Calculated properties

Sb<sub>2</sub>PI in R-3m, external pressure of 4.5 GPa; revPBE+D3(BJ); density of electronic states g(E) within roughly 0.2 eV on either side of the Fermi level: 0.534 states/eV per atom; avg. Fermi velocity v<sub>F</sub>: 8.165 10⁵ m/s
AlVAs2I2 in Cm, -4.5% uniaxial strain along [010]; DFT (LDA); density of electronic states g(E) within roughly 0.2 eV on either side of the Fermi level: 0.512 states/eV per atom; maximum site-projected spin moment: 0.000 μB
HfMoCN in R3m; TPSS; density of electronic states g(E) within roughly 0.2 eV on either side of the Fermi level: 0.390 states/eV per atom; avg. Fermi velocity v<sub>F</sub>: 5.107 10⁵ m/s
W2MoSi6 in C2/m, +1.2% uniaxial strain along [001]; BLYP (remark: doubtful); density of electronic states g(E) within roughly 0.2 eV on either side of the Fermi level: 0.084 states/eV per atom
hexagonal MgB<sub>2</sub>, external pressure of 6 GPa; PW91; density of electronic states g(E) within roughly 0.2 eV on either side of the Fermi level: 0.230 states/eV per atom; avg. Fermi velocity v<sub>F</sub>: 8.402 10⁵ m/s; ħω_p (directional average): 7.159 eV; basal-plane Drude plasma energy ħω_p: 7.233 eV; Drude ħω_p (c-axis component): 7.010 eV; mean ρ<sub>0</sub> × λ over crystal directions: 8.852 10⁻¹⁶ Ω m² [experimental value: MgB2 (P6/mmm): plasma energy = 6.3 eV (roughly, along c, from the spectral weight below 1.7 eV, at room temperature, by ellipsometry and reflectivity, on a single crystal); MgB2 (P6/mmm) at ambient pressure: plasma energy = 6.3 eV (in the basal plane, 295 K, ellipsometry and reflectivity)]
Rb<sub>2</sub>TeBrF<sub>6</sub> in Fm-3m, in the unit cell of Cs<sub>2</sub>TeBrF<sub>6</sub>; optB88-vdW; density of electronic states g(E) within roughly 0.2 eV on either side of the Fermi level: 0.446 states/eV per atom
Ag<sub>3</sub>Zn<sub>3</sub>InSn in Pm; DFT (r2SCAN); density of electronic states g(E) within roughly 0.2 eV on either side of the Fermi level: 0.311 states/eV per atom
WMoSb<sub>2</sub>Cl<sub>2</sub> in P-6m2; SCAN; density of electronic states g(E) within roughly 0.2 eV on either side of the Fermi level: 0.582 states/eV per atom
VZrC<sub>2</sub> in P4/nmm; DFT-PBE (remark: doubtful); density of electronic states g(E) within roughly 0.2 eV on either side of the Fermi level: 0.492 states/eV per atom
SnPtTe4 in P2/m, +2.4% uniaxial strain along [010], other dimensions held; DFT-PBE; density of electronic states g(E) within roughly 0.2 eV on either side of the Fermi level: 0.348 states/eV per atom; strain energy E<sub>s</sub>: 5.138 meV/atom; uniaxial stress (tension positive): 2.268 GPa
L12 PtNi<sub>3</sub> in Pm-3m, external pressure of 2 GPa; DFT-PBE; density of electronic states g(E) within roughly 0.2 eV on either side of the Fermi level: 1.625 states/eV per atom; avg. Fermi velocity v<sub>F</sub>: 2.522 10⁵ m/s; spin polarization near the Fermi level: -66.34 %; maximum site-projected spin moment: 0.712 μB; ħω_p (directional average): 6.441 eV; mean ρ<sub>0</sub> × λ over crystal directions: 4.912 10⁻¹⁶ Ω m²
CsMn<sub>2</sub>P<sub>2</sub> in I4/mmm, ε<sub>biax</sub> = -0.75% in the (110) plane; DFT-PBE; density of electronic states g(E) within roughly 0.2 eV on either side of the Fermi level: 0.652 states/eV per atom; spin polarization near the Fermi level: -67.57 %; maximum site-projected spin moment: 1.874 μB; strain energy E<sub>s</sub>: 1.001 meV/atom; average in-plane stress (σ<sub>xx</sub> + σ<sub>yy</sub>)/2 (tensile > 0): -0.916 GPa [experimental value: unstrained CsMn2P2 (I4/mmm): ordered moment = 2.94 μB (for Mn, 3.5 K, neutron powder diffraction)]